Calculated properties

At the r²SCAN level, a neutral Cd vacancy (site 3 of 5) in Cd5SeTe4 (Cm) (30-atom cell, from the pure elements) shows a formation energy of 3.26 eV. At the EAM (force field) level, MoW (P21/m) shows a volume of 15.8 Å³ per atom. In experiments on GaSb (F-43m), a = 6.12 Å (zincblende, 293 K) and the density is 5.619 g/cm³ (sphalerite). According to GGA-PBE, zincblende gallium antimonide (F-43m) has a lattice constant a of 6.218 Å, a density of 5.291 g/cm³, a mean distance to the nearest neighbour of 2.692 Å and a mean distance from Ga to its 4 nearest neighbours of 2.692 Å. According to r²SCAN, PdPtSi2 (Pmn21) has a density of states within about 0.2 eV of the Fermi level of 0.255 states/eV per atom. According to PET-OMat-S (machine-learned potential), InAlPSb (P3m1) has a volume of 27.9 Å³ per atom. At the LDA level, the (11-20) facet of CoFe (P-6m2) (8.6 Å thick film) (remark: doubtful: it includes the strain energy of another functional's geometry) shows a surface energy of 3.95 J/m². At the PBEsol+D3 level, Ga3Al2InN6 (P31m) shows a calculated band gap of 2.18 eV. According to r²SCAN, indium(I) chloride (InCl) (Cmcm) has a calculated smallest direct gap of 1.532 eV. At the PBE+D3(BJ) level, a 2D slab of SSeW (P-3m1) (3-layer slab) shows a cleavage energy of 0.59 J/m². According to GGA-PBEsol, a neutral indium antisite on the gallium site in GaIn3P4 (P-43m) (32-atom host supercell, chemical potentials taken from the elemental phases) has a formation energy of 0.31 eV. According to PW91, a neutral missing titanium atom (site 1 of 3) in Ba2O9SrTi3 (P4mm) (30-atom host supercell, chemical potentials taken from the elemental phases) (remark: doubtful: it includes the strain energy of another functional's geometry) has a formation energy of 14.36 eV. At the GGA-PBE level, a neutral missing potassium atom (9-fold site) in As2K4Zn (R-3m) (28-atom host supercell, chemical potentials taken from the elemental phases) shows a formation energy of 1.57 eV. In experiments on C2Na2Pd (P-3m1), the smallest direct gap is 2.09 eV (powder, diffuse reflectance). At the r²SCAN+rVV10 level, C2Na2Pd (P-3m1) shows a calculated band gap of 0.96 eV. When undoped AlN (zincblende, F-43m) is measured, the band gap is 5.34 eV. At the r²SCAN+rVV10 level, a neutral missing aluminum atom in zincblende aluminum nitride (54-atom supercell) shows a calculated widest gap near the Fermi level of 2.102 eV and a calculated gap between filled and empty levels of 0.308 eV. According to GGA-PBEsol, cadmium hafnate (CdHfO3) (Cm) has a formation energy of -2.53 eV per atom. According to GGA-PBEsol, a neutral Sc vacancy in FeScO3 (R32) (40-atom cell) has a mean outward shift of the defect site's first shell of neighbours of 0.182 Å and a largest shift of a host atom of 0.349 Å.